First-principles data

Calculations on Sr6Te3S2Se (space group C2) with optB88-vdW yield a volume of 33.0 Å³ per atom.

With PET-OMat-S (machine-learned potential), we obtain for YRhPb (space group P4/nmm) a volume of 23.6 Å³ per atom.

With r2SCAN, we obtain for baria (space group No. 216) a volume of 26.0 Å³ per atom.

With HISS, we obtain for ZrSc (space group Pmma) (3 + 3 superlattice) a volume of 24.5 Å³ per atom.

Calculations on TiCoGe (space group P-62m) with LDA yield a volume of 12.9 Å³ per atom.

With r2SCAN-L, we obtain for AgCuGa2 (space group I4/mmm) a volume of 15.6 Å³ per atom.

With PBEsol, we obtain for ordered Hf₀.₂₅Zr₀.₂₅Ti₀.₅TaGe (space group No. 38) a volume of 17.4 Å³ per atom.

With SevenNet-l3i5 (machine-learned potential), we obtain for Ba₃Hf₃Sb₅P (space group No. 8) a volume of 31.3 Å³ per atom.

With PBEsol, we obtain for ordered In₂S₂Te₀.₅Se₀.₅ (space group No. 44) a volume of 30.8 Å³ per atom.

Calculations on O3-type sodium cobalt oxide (-1% biaxial strain in the (0001) plane) with LDA yield a volume of 8.8 Å³ per atom.

With AM05, we obtain for LiBaP (space group No. 187) a volume of 24.8 Å³ per atom.

Calculations on wurtzite cadmium(II) selenide (+2% biaxial strain in the (10-10) plane) with mBEEF yield a volume of 29.9 Å³ per atom. When unstrained CdSe (P63mc) is measured, the volume is 28.05 Å³/atom (diffraction).

With HSE06+D3, we obtain for C₃IN (space group No. 11) a volume of 23.1 Å³ per atom.

With r2SCAN, we obtain for AuCu4Pd (space group F-43m) a volume of 13.0 Å³ per atom.

Calculations on MgPbF6 (space group R-3) with PBEsol yield a volume of 14.3 Å³ per atom. Measurements on it find a volume of 13.88 Å³/atom (diffraction).

Calculations on HfGeSi₂O₈ (space group No. 71) with HSE06 yield a volume of 9.3 Å³ per atom.